At the PBEsol level, Pt4Ge [I4/mmm] shows a cell volume per atom of 16 Å3/atom.
According to r2SCAN, VFe3Al4 [I4/mmm] has a cell volume per atom of 13 Å3/atom.
According to r2SCAN, Cu3IrO5 [P6_3/mmc] has a cell volume per atom of 13 Å3/atom.
According to r2SCAN, Ti4Mn6GeSi [P-3m1] has a cell volume per atom of 14 Å3/atom.
According to r2SCAN, Ti2Ru5B3 [Pnma] has a cell volume per atom of 12 Å3/atom.
According to r2SCAN+U, ZrTiVO6 [Pna21] has a cell volume per atom of 10 Å3/atom.
According to r2SCAN, Ba2SrGe2 [P4/mbm] has a cell volume per atom of 36 Å3/atom.
According to r2SCAN, Cu3InO6 [P2/m] has a cell volume per atom of 12 Å3/atom.
According to r2SCAN+U, Ni2SnO4 [Cmmm] has a cell volume per atom of 11 Å3/atom.
According to r2SCAN+rVV10, ordered LaSb0.8P0.2 [I4/m] has a cell volume per atom of 33 Å3/atom.
According to r2SCAN, Cs3TeO4I [P3m1] has a cell volume per atom of 34 Å3/atom.
According to r2SCAN+rVV10, ZnFeAl2Te6 [P1] has a cell volume per atom of 30 Å3/atom.
According to r2SCAN+rVV10, LaPtPO [I4/mmm] has a cell volume per atom of 17 Å3/atom.
According to r2SCAN, HfW4C5 [R-3m] has a cell volume per atom of 11 Å3/atom.
At the r2SCAN level, Cu9Ge [P2/c] (NM calculation) shows a cell volume per atom of 12 Å3/atom.
According to r2SCAN+U+rVV10, CoMoTeO6 [P21212] has a cell volume per atom of 13 Å3/atom. When it is measured, the volume is 13.10 Å³/atom (diffraction).